Computed values

Experimentally, Na2CaV4O12 (P4/nbm) has a band gap of 2.92 eV (powder). When Na2CaV4O12 [No. 125] is calculated with HSE06, the calculated bandgap is 4.44 eV.

When CsKCl2F2 [No. 107] is calculated with HSE06, the calculated bandgap is 4.54 eV.